DFT results

Co2CaO4 (space group Cmcm), ε_biax = -0.75% in the (001) plane by MACE-MPA-0 (machine-learned potential) → atomic volume 10.5 A^3/atom
Al2In2O3S3 (space group R3), at 5 gigapascals by GGA-PBE → atomic volume 14.3 A^3/atom
Zr3Se2S4 (space group P-1), ε_biax = +0.5% in the (001) plane by CHGNet 0.3.0+D3(BJ) (machine-learned potential) → atomic volume 23.4 A^3/atom
Na2HCl (space group R-3m), ε_biax = +2% in the (0001) plane by PBE+D2 → atomic volume 18.1 A^3/atom
Ga3AsBi2 (space group Imm2) by GGA-PBEsol → atomic volume 28.5 A^3/atom
ZnGeN2 (space group R3m) by PET-OMAD-S (machine-learned potential) → atomic volume 11.5 A^3/atom; vs experiment: ZnGeN2 (Pna21): volume 11.40 Å³/atom (diffraction)
TiTa2Nb2N5 (space group R3m) by r²SCAN → atomic volume 10.5 A^3/atom
bcc In by GGA-PBEsol → atomic volume 25.5 A^3/atom; vs experiment: In (I4/mmm): volume 25.49 Å³/atom (diffraction)
MoVS2Se2 (space group P-6m2), at 1.5 gigapascals by LDA → atomic volume 17.4 A^3/atom
ordered In0.25Ga0.5Al0.25P (space group Pm), uniaxially strained by +2% along [001] by MACE-MPA-0 (machine-learned potential) → atomic volume 22.5 A^3/atom
NbBiCl8 (space group C2/m) by PET-OMat-S+D3(BJ) (machine-learned potential) → atomic volume 28.4 A^3/atom
Zr2PbSrO6 (space group Pmm2), ε_biax = +1.6% in the (010) plane by GGA-PBE → atomic volume 15.0 A^3/atom
ZrNiCu (space group P-62m) by WC → atomic volume 14.6 A^3/atom
Ba2GaSbO6 (space group P4/mmm) by optB88-vdW → atomic volume 13.7 A^3/atom
Ga3AlSc2N6 (space group P2/m) by r²SCAN → atomic volume 10.0 A^3/atom
Ba2AlTaO6 (space group Fm-3m) by LDA → atomic volume 12.4 A^3/atom